MACE-MPA-0 (machine-learned potential) predicts that MnCo3Pt2Pd2 (Pmmm, no. 47) (remark: without LO-TO splitting) has a highest Γ-point phonon frequency of 211 cm⁻¹. r²SCAN predicts that β-lithium aluminide (+2% equibiaxial strain in (111), other strain components zero) (remark: without LO-TO splitting) has a highest Γ-point phonon frequency of 366 cm⁻¹. BLYP+D3 predicts that Sr2BrI3 (P3m1) (remark: without LO-TO splitting) has a highest Γ-point phonon frequency of 154 cm⁻¹. LDA gives δ′-LiAl3 (+0.75% uniaxial deformation along [111]) (remark: without LO-TO splitting) a highest Γ-point phonon frequency of 381 cm⁻¹. PBEsol gives stannite CuZn2GaS4 (+1% uniaxial deformation along [001]) (remark: without LO-TO splitting) a highest Γ-point phonon frequency of 351 cm⁻¹. PBEsol gives IrCu3 (Pmm2, no. 25) (remark: without LO-TO splitting) a highest Γ-point phonon frequency of 260 cm⁻¹. LDA gives InAlPAs (R3m, no. 160) ((0001) biaxial strain, ε = -1%) (remark: without LO-TO splitting) a highest Γ-point phonon frequency of 397 cm⁻¹. SevenNet-0 (machine-learned potential) gives PbTiO2Te (P4/mmm) (remark: without LO-TO splitting) a highest Γ-point phonon frequency of 314 cm⁻¹. BLYP predicts that zinc-blende gallium nitride (remark: without LO-TO splitting) has a highest Γ-point phonon frequency of 497 cm⁻¹. Measurements on GaN (F-43m) find a highest zone-centre phonon of 552 cm⁻¹. MACE-MPA-0+D3(BJ) (machine-learned potential) gives MgCd2ZnTe4 (Cm, no. 8) (remark: without LO-TO splitting) a highest Γ-point phonon frequency of 247 cm⁻¹. PBEsol predicts that ScGaAl2N4 (P-42m, no. 111) (+1.6% equibiaxial strain in (001), other strain components zero) (remark: without LO-TO splitting) has a highest Γ-point phonon frequency of 676 cm⁻¹. PBEsol gives Hf2SnGeO8 (Immm, no. 71) (+2.4% [100] uniaxial strain, lateral dimensions fixed) (remark: without LO-TO splitting) a highest Γ-point phonon frequency of 758 cm⁻¹. PBEsol gives half-Heusler HfNiSi (+2.25% [001] uniaxial strain, lateral dimensions fixed) (remark: without LO-TO splitting) a highest Γ-point phonon frequency of 305 cm⁻¹. PET-OMat-S (machine-learned potential) gives diniobium carbide (R-3m, no. 166) (remark: without LO-TO splitting) a highest Γ-point phonon frequency of 627 cm⁻¹. LDA gives defect chalcopyrite CdAl2Te4 (remark: without LO-TO splitting) a highest Γ-point phonon frequency of 333 cm⁻¹. SevenNet-0+D3(BJ) (machine-learned potential) gives Mg2GeSiO6 (R3) (remark: without LO-TO splitting) a highest Γ-point phonon frequency of 743 cm⁻¹. PBEsol predicts that Ba2ZnTeO6 (Fm-3m, no. 225) ((001) biaxial strain, ε = +1%) (remark: without LO-TO splitting) has a highest Γ-point phonon frequency of 673 cm⁻¹. GFN1-xTB (tight binding) predicts that Al5P3As2 (R3m, no. 160) (remark: without LO-TO splitting) has a highest Γ-point phonon frequency of 431 cm⁻¹. SevenNet-0 (machine-learned potential) predicts that MgAl2ZrO6 (P4/mmm, no. 123) (remark: without LO-TO splitting) has a highest Γ-point phonon frequency of 872 cm⁻¹. PBEsol gives Cs2PdC2 (P-3m1, no. 164) (remark: without LO-TO splitting) a highest Γ-point phonon frequency of 1824 cm⁻¹. Measurements on it find a highest zone-centre phonon of 1841 cm⁻¹ (powder, Raman). PBE gives Hf2SnSiO8 (I-4m2) (remark: without LO-TO splitting) a highest Γ-point phonon frequency of 915 cm⁻¹. PBEsol gives W2C (Pbcn) (-1.6% uniaxial strain along [001]) (remark: without LO-TO splitting) a highest Γ-point phonon frequency of 769 cm⁻¹. rigid-ion Morse (force field) predicts that rock-salt quicklime (under 9 GPa) (remark: without LO-TO splitting) has a highest Γ-point phonon frequency of 456 cm⁻¹. In the lab, CaO (Fm-3m) at ambient pressure shows a highest zone-centre phonon of 311 cm⁻¹. Tersoff (force field) predicts that 4H-germanium (remark: without LO-TO splitting) has a highest Γ-point phonon frequency of 330 cm⁻¹. Experimentally, Ge (diamond, Fd-3m) has a highest zone-centre phonon of 300.7 cm⁻¹ (single crystal, 298 K, Raman scattering).